PBE+D3(BJ) run on Ga₂TeSe [R3m], 2D sheet, 2 monolayers finished: computed band gap = 0.9 eV; vs measured: GaTe0.5Se0.5 (alloy, monoclinic, C2/m): band gap = 1.8 eV (nanostructure, photoluminescence)
GGA-PBE run on O3-NaScO₂, neutral vacancy on the sodium sublattice, 28-atom supercell, referenced to the pure elements finished: ΔE_f = 3.8 eV
GGA-PBEsol run on NaScSe₂O₆ [Pnma], yttrium atom occupying a scandium lattice site, 1-in-4 replacement finished: computed largest gap near E_F = 3.806 eV, computed highest occupied to lowest unoccupied eigenvalue gap = 3.806 eV; vs measured: undoped NaScSe2O6 (Pnma): optical gap = 5.5 eV (298 K, UV-vis diffuse reflectance)
PBE+D3(BJ) run on cubic BAs [F-43m], neutral arsenic self-interstitial, periodic cell with 54 atoms (remark: doubtful) finished: net μ_spin per cell = 0.472 μB, highest spin moment of any atom = 0.094 μB
PW91 run on Hf₃ZrSn₄S₁₆ [P2/m] finished: computed band gap = 0.3 eV
PBEsol+D3(BJ) run on Ca₃Ag₃P₂As(10-10) surface [P-62m], 18.1 Å slab finished: EA = 2.4 eV
PET-MAD-S 1.6 (machine-learned potential) run on PdTe2 [P-3m1] finished: ΔE_f = -0.4 eV per atom; vs measured: formation enthalpy = -75.75 kJ/mol (298.15 K, solution calorimetry)
GGA-PBE run on Ta₂NbSi₆(001) surface [C222], 19.7 Å slab finished: electronic density of states near the Fermi level (within about 0.2 eV) = 0.568 states/eV per atom
vdW-DF-cx run on AuFeCr2Te6 [R3], neutral Cr vacancy (7-fold site), 30-atom cell finished: electronic density of states near the Fermi level (within about 0.4 eV) = 0.752 states/eV per atom, electron spin polarization in an energy window around E_F = -17.87 %, net μ_spin per cell = 20.16 μB, highest spin moment of any atom = 3.383 μB
GGA-PBEsol run on ScInN₂(100) surface [C2/m], 20.6 Å slab finished: ionization potential = 4.2 eV
MACE-MPA-0 (machine-learned potential) run on TiCrAlC [P-3m1] finished: second-order elastic constant C44 = 118.1 GPa, isotropic Poisson ratio (VRH) = 0.243, polycrystalline P-wave velocity = 8.505 km s⁻¹, polycrystalline transverse sound velocity = 4.953 km s⁻¹, elastic-constant Debye temperature T_D = 706.0 K
PET-MAD-S 1.6+D3(BJ) (machine-learned potential) run on ZnHg4S5 [F222] finished: volume per atom = 24 Å³ per atom